According to PBEsol on HSE06 bands + SOC, ordered Mg0.5Zn0.5Se [No. 166] (+1% biaxial strain in the (0001) plane) has an electron mobility at 300 K (mean over directions) of 163.0 cm²/(V s), an electron mobility at 300 K (in the strained plane, on average) of 164.0 cm²/(V s), an electron mobility at 300 K (normal to the strained plane) of 160.9 cm²/(V s), a hole mobility at 300 K (mean over directions) of 13.62 cm²/(V s), a hole mobility at 300 K (in the strained plane, on average) of 9.055 cm²/(V s) and a hole mobility at 300 K (normal to the strained plane) of 22.75 cm²/(V s).

According to PBE0@PBE, HfO4Sn [No. 65] (on the lattice of SnGeO4) has a calculated band gap of 5.93 eV.

At the PET-OMAD-S (machine-learned potential) level, rock-salt CaO [Fm-3m] (at 12 GPa) shows a shear modulus (Hill average) of 88.18 GPa, a Young's modulus (Hill average) of 223.1 GPa, an elastic constant C11 of 330.1 GPa, an elastic constant C12 of 72.61 GPa, an elastic constant C44 of 68.15 GPa and a Poisson's ratio (Hill average) of 0.265. As measured, CaO (Fm-3m) at ambient pressure has a Young's modulus of 200 GPa (ceramic). As measured, CaO (NaCl type, Fm-3m) at ambient pressure has a C11 of 223 GPa (single crystal, 298 K, adiabatic), a C12 of 59 GPa (single crystal, 298 K) and a C44 of 81 GPa (single crystal, 298 K). As measured, CaO (rock salt, Fm-3m) at ambient pressure has a shear modulus of 81 GPa (298 K, Hill average of single-crystal constants, ultrasonic pulse) and a Poisson's ratio of 0.223 (273 K, Hill average of single-crystal constants, ultrasonic pulse).

At the PBEsol level, half-Heusler InLiSn shows a bulk modulus of 39 GPa.

At the PBE level, In2NP [No. 160] shows an energy of formation of 0.10 eV/atom.

At the r2SCAN level, anti-NiAs-type NNb (+2% biaxial strain in the (0001) plane, other dimensions held) shows a resistivity times mean free path, ρλ (in the basal plane) of 27.54 10⁻¹⁶ Ω m², a resistivity times mean free path, ρλ (along c) of 19.05 10⁻¹⁶ Ω m², an energy relative to the unstrained cell of 21.22 meV/atom and a mean in-plane stress, positive in tension of 15.23 GPa.

At the r2SCAN level, C54 TiSi2 [Fddd] (+2% biaxial strain in the (001) plane) shows a density of states within about 0.2 eV of the Fermi level of 0.342 states/eV per atom, a Drude plasma energy (mean over directions) of 5.156 eV, a resistivity times mean free path, ρλ (mean over directions) of 12.92 10⁻¹⁶ Ω m², an energy relative to the unstrained cell of 11.28 meV/atom and a mean in-plane stress, positive in tension of 6.173 GPa. Measurements on unstrained TiSi2 (Fddd) find a plasma energy of 4.2 eV (Drude fit to optical constants).

At the PBE+D3(BJ) level, β-CdH2O2 (-1.6% biaxial strain in the (0001) plane) shows a lattice constant a of 3.500 Å, a lattice constant c of 4.655 Å, a density of 4.925 g/cm³, a mean distance to the nearest neighbour of 1.250 Å and a strain normal to the (0001) plane of 1.355 %. As measured, unstrained CdH2O2 (brucite, P-3m1) has a = 3.47 Å. As measured, unstrained CdH2O2 (hexagonal, P-3m1) has a density of 4.79 g/cm³.

At the PBEsol level, BiCl6Cs2Li [No. 225] shows an energy of formation of -1.66 eV/atom.

At the PBEsol level, AgPdSn2 [P-3m1] (remark: without LO-TO splitting) shows a top optical phonon of 194 cm-1.

At the PBEsol level, AlTi [No. 141] shows a resistivity from phonons at 300 K (in the basal plane) of 31.47 μΩ cm, a resistivity from phonons at 300 K (along c) of 22.54 μΩ cm, an electron-phonon coupling constant λ of 0.190 and an electrons' mean free path at 300 K of 8.496 nm. As measured, AlTi (P4/mmm) has a resistivity of 31 μΩ cm (295 K).

At the GW (G0W0@PBE) level, pyrite-type RuSe2 (remark: doubtful: the gap is so narrow that the bands may be crossed or inverted) shows a calculated smallest direct gap of 0.297 eV.